HgZn3S2Se2 (space group Pmm2, orthorhombic)
functional: r2SCAN
heat of formation: -0.7 eV atom⁻¹

HfSi4C5 (space group I-4)
functional: GLLB-SC
electron band mass: 0.91 m_e

LiC (space group Immm, orthorhombic), (010) in-plane biaxial strain of +3%
functional: PBEsol
maximum first-shell C–neighbour separation r_max: 1.259 Å
(010) out-of-plane strain: -0.402 %

VPtS2Se2 (space group C2/m, monoclinic), +3% strain applied along the [001] axis
functional: PBE+D3(BJ)
maximum first-shell Pt–neighbour separation r_max: 2.560 Å
average strain perpendicular to the loading direction: -1.105 %

CdZnTe2 (space group R-3m)
functional: PBEsol
mean atomic volume: 25 Å3/atom

Hf3W3Zr2C4 (space group P3m1, trigonal)
functional: SevenNet-l3i5 (machine-learned potential)
remark: without LO-TO splitting
highest-frequency Γ mode without LO–TO splitting: 617 cm-1

Mn2FePdNi12 (space group Pmmm, orthorhombic)
functional: PET-OMat-S (machine-learned potential)
heat of formation: -0.1 eV atom⁻¹

ordered W0.5Mo0.5N (space group Amm2, orthorhombic)
functional: LAK
remark: doubtful: it includes the strain energy of another functional's geometry
ΔE relative to the P-6m2 ordered structure (25% unlike pairs): 5.868 meV/atom

Ru5PdGe2Si (space group Amm2), at 3 GPa
functional: PET-OMat-S (machine-learned potential)
mean atomic volume: 14 Å3/atom

Ti2NiAl5 (space group P2, monoclinic), P = 16 GPa
functional: PBEsol
maximum first-shell Ti–neighbour separation r_max: 2.779 Å
(V − V0)/V0: -10.73 %

GaAl2B3N6 (space group Cm), +1.5% uniaxial strain along [100]
functional: HSE06@PBE
calculated VBM–CBM gap: 5.5 eV

ZnGeN2 (space group R-3m, rhombohedral), (10-10) in-plane biaxial strain of +0.5%
functional: PET-OMAD-S (machine-learned potential)
remark: without LO-TO splitting
highest-frequency Γ mode without LO–TO splitting: 611 cm-1
observed: unstrained ZnGeN2 (Pna21): highest zone-centre phonon 785.9 cm⁻¹ (single crystal, polarized micro-Raman)